Simulation summary

HfSnPtSe6 (space group R3), -2.4% biaxial strain in the (0001) plane
functional: HSE06+D3(BJ)
theoretical smallest direct gap: 1.851 eV
energy relative to the unstrained cell: 10.77 meV/atom
mean in-plane stress, positive in tension: -3.172 GPa

CsAcF4 (space group P4/mmm), +3% uniaxial strain along [001], other dimensions held
functional: HSE06+BSE
binding energy of the lowest direct exciton: 1.168 eV
refractive index at 589 nm with excitons: 1.595

Sr2Pd2SbAs (space group C2/m)
functional: optB88-vdW
volume: 26.1 Å³ per atom

CuAg2Al (space group I4/mmm)
functional: PET-MAD-S 1.6 (machine-learned potential)
shear modulus (Hill average): 34.57 GPa
Young's modulus (Hill average): 93.25 GPa
elastic constant C11: 124.9 GPa
elastic constant C12: 98.91 GPa
elastic constant C13: 90.69 GPa
elastic constant C33: 117.1 GPa

Sc3Ga (space group Pm-3m)
functional: DFT (PBEsol)
volume: 20.2 Å³ per atom

Na2SrS2 (space group P-3m1)
functional: DFT (r2SCAN)
mean electron effective mass: 0.30 electron masses

diarsenic triselenide (space group P-3m1), +1.6% biaxial strain in the (0001) plane
functional: optB86b-vdW
lowest optical phonon at the zone centre (negative if imaginary): 58.89 cm⁻¹

MnAu2 (space group I4/mmm)
functional: r2SCAN+SOC
net magnetic moment: 1.39 μB per atom
lab value: saturation moment per atom = 1.13 μB (tetragonal, in a saturating field, field-induced ferromagnetic state, fields up to 300 kOe, pulsed-field magnetization)

Ba2LaSbO6 (space group Fm-3m), on the lattice of Ba2YSbO6
functional: DSH
theoretical band gap: 7.38 eV

K2NaLiSSe (space group Pmm2), -0.5% biaxial strain in the (100) plane
functional: DFT (PBEsol)
remark: without LO-TO splitting
highest zone-center phonon frequency: 301 cm⁻¹

SrPdO3 (space group Cmcm)
functional: SevenNet-0+D3(BJ) (machine-learned potential)
remark: doubtful: it relaxed to a cell whose proportions differ from the given one's by over 8%
elastic Debye temperature: 436.7 K

CrSiTe3 (space group R-3), +1.6% uniaxial strain along [1-100]
functional: MS1
largest spin moment on one atom: 3.141 μB
lab value: unstrained CrSiTe3 (layered rhombohedral, R-3): ordered moment = 2.86 μB (single crystal, for Cr, 2 K, dc magnetization)

Ti3RuCN3 (space group R3m)
functional: PET-MAD-S 1.6 (machine-learned potential)
volume: 10.0 Å³ per atom

V4LiCuC2 (space group P-6m2), on the lattice of V4AuCuC2
functional: DFT (PBEsol)
resistivity at 300 K: 74.8 μΩ cm

NbAgCo4 (space group F-43m)
functional: optPBE-vdW
remark: without LO-TO splitting
highest zone-center phonon frequency: 358 cm⁻¹

Pb3GeSe4 (space group P4/mmm), on the lattice of Pb3SnSe4
functional: r2SCAN+SOC
remark: doubtful: the gap is so narrow that the bands may be crossed or inverted
theoretical smallest direct gap: 0.069 eV

SrAu2In5 (space group C2/m)
functional: DFT (r2SCAN)
lowest optical phonon at the zone centre (negative if imaginary): 28.58 cm⁻¹

Mn2Fe2Ni (space group I4mm), +0.5% uniaxial strain along [001]
functional: DFT (PBEsol)
remark: doubtful
volume: 10.6 Å³ per atom

PbZn3S3Te (space group P3m1)
functional: DFT (r2SCAN)
density: 5.192 g/cm³
mean distance to the nearest neighbour: 2.444 Å
lattice constant a: 4.025 Å
lattice constant c: 14.30 Å
mean distance from the Pb site to its 4 nearest neighbours: 2.840 Å

BaYCuSe3 (space group Cmcm), -1% biaxial strain in the (001) plane
functional: DFT (PBEsol)
volume: 24.4 Å³ per atom

Sc4ZrTiIn6 (space group I4/mmm)
functional: DFT (r2SCAN)
lowest optical phonon at the zone centre (negative if imaginary): 70.18 cm⁻¹

cubic Pt3Al, -1.6% biaxial strain in the (110) plane
functional: CHGNet 0.3.0 (machine-learned potential)
energy relative to the unstrained cell: 3.548 meV/atom
mean in-plane stress, positive in tension: -2.333 GPa

CaTiO3 (space group R-3)
functional: LDA+U
volume: 11.9 Å³ per atom
lab value: CaTiO3 (Pnma): volume = 11.17 Å³/atom (298 K, diffraction)

Mg2Cu (space group P63/mmc), on the lattice of Mg2Pd
functional: DFT (r2SCAN)
resistivity times mean free path, ρλ (along c): 11.30 10⁻¹⁶ Ω m²